## orthorhombic ordered In0.8Al0.2P0.6Sb0.4 in #44, at 8 GPa
PBEsol results
calculated smallest valence-to-conduction band gap at the same k-point: 0.425 eV

## orthorhombic Ba2 Ge1 Se4 in #40, -1.6% biaxial strain in the (001) plane
HISS results
calculated smallest valence-to-conduction band gap at the same k-point: 3.175 eV

## Ga3AlBAs5 in R3m
HSE06 results
calculated smallest valence-to-conduction band gap at the same k-point: 0.713 eV
direction-averaged hole mass m_h (harmonic mean): 0.167 m_0

## NaBe4As3 in P4/mmm
GW (G0W0@HSE06) results
calculated smallest valence-to-conduction band gap at the same k-point: 1.770 eV

## rhombohedral Ag6 As2 O6 S1 Se1 in #146
HSE06 results
calculated smallest valence-to-conduction band gap at the same k-point: 1.732 eV

## tetragonal Al1 P1 in #136, +1.5% biaxial strain in the (100) plane, other dimensions held
RS-DDH results
calculated smallest valence-to-conduction band gap at the same k-point: 2.490 eV
measured: unstrained Al1 P1 (cubic, F-43m): smallest direct gap = 3.6 eV (4.2 K, at Γ point)

## LiLa2TaO6 in P21/c
mBJ results
calculated smallest valence-to-conduction band gap at the same k-point: 4.607 eV

## trigonal S4 Se1 Te1 Zn6 in #156
HSE06 results
calculated smallest valence-to-conduction band gap at the same k-point: 1.183 eV

## hexagonal Ca2 I1 N1 in #194, at 1 GPa
PBEsol results
calculated smallest valence-to-conduction band gap at the same k-point: 2.367 eV

## 2H-ScCuO2 in #194, +2% uniaxial strain along [0001], other dimensions held
HSE06 results
calculated smallest valence-to-conduction band gap at the same k-point: 3.743 eV
measured: unstrained ScCuO2 (3-layer polytype, R-3m): optical gap = 3.88 eV (powder, UV-vis absorption spectra)

## trigonal I6 Sn1 Tl1 Y1 in #149
GW (G0W0@HSE06) results
calculated smallest valence-to-conduction band gap at the same k-point: 4.368 eV

## trigonal As1 Cl1 Se1 in #156, at 4 GPa
DSH results
calculated smallest valence-to-conduction band gap at the same k-point: 1.544 eV

## rhombohedral Ga1 In1 O3 in #161, -0.75% biaxial strain in the (0001) plane
HSE06 results
calculated smallest valence-to-conduction band gap at the same k-point: 3.571 eV
measured: unstrained Ga1 In1 O3 (β-Ga2O3 type, C2/m): band gap = 3.3 eV (approximate)

## rhombohedral ordered ZnS0.25Te0.75 in #160
BLYP results
calculated smallest valence-to-conduction band gap at the same k-point: 0.453 eV

## triclinic Ag1 Au1 N4 Te2 in #2, +1.5% uniaxial strain along [010], other dimensions held
HISS results
remark: doubtful: a control may not isolate what it is meant to, or may not be quite as described
calculated smallest valence-to-conduction band gap at the same k-point: 1.206 eV

## tetragonal Mg1 O4 S1 in #82
PBEsol results
calculated smallest valence-to-conduction band gap at the same k-point: 5.666 eV